Computed values

Calculations on KMg2BiTe [Pnma] with HSE06+D3 yield a mean atomic volume of 29.3 Å³ per atom.
With optB86b-vdW, we obtain for HfTe2 [P-3c1] a mean atomic volume of 31.7 Å³ per atom.
With r2SCAN+rVV10, we obtain for InTaF8 [P4/m] a mean atomic volume of 22.7 Å³ per atom.
With r2SCAN, we obtain for K2CeY2Zr2O10 [I4/mmm] a mean atomic volume of 14.9 Å³ per atom.
With r2SCANh, we obtain for Li4Ta7PoO22 [R3] a mean atomic volume of 12.2 Å³ per atom.
With r2SCAN, we obtain for CsTa16C8P4S8 [P-6m2] a mean atomic volume of 17.6 Å³ per atom.
Calculations on Rb2NaLiCa4I12 [P21/c] with r2SCAN+rVV10 yield a mean atomic volume of 40.0 Å³ per atom.
Calculations on W5Mo3Se8S16 [C2] with HSE06+D3 yield a mean atomic volume of 21.6 Å³ per atom.
With r2SCAN+rVV10, we obtain for CdIn2SnAs4 [I-42m] a mean atomic volume of 28.1 Å³ per atom.
With r2SCAN, we obtain for NaLi2Sb [Fm-3m] a mean atomic volume of 19.7 Å³ per atom.
With r2SCAN0, we obtain for LiBa35O36 [P3m1] a mean atomic volume of 20.2 Å³ per atom.
With HSE06+D3, we obtain for LiLaCu2Se3 [Pnma] a mean atomic volume of 18.9 Å³ per atom.
With r2SCAN+U+rVV10, we obtain for α-quartz germanium(IV) oxide a mean atomic volume of 13.2 Å³ per atom. When it is measured, the volume is 13.53 Å³/atom (diffraction).
Calculations on tellurium disulfide [Pbca] with rev-vdW-DF2 yield a mean atomic volume of 28.2 Å³ per atom.
With r2SCAN, we obtain for FeRhB [Cmcm] a mean atomic volume of 10.3 Å³ per atom.
Calculations on Sc2ZrN3 [P-3m1] with r2SCAN yield a mean atomic volume of 11.6 Å³ per atom.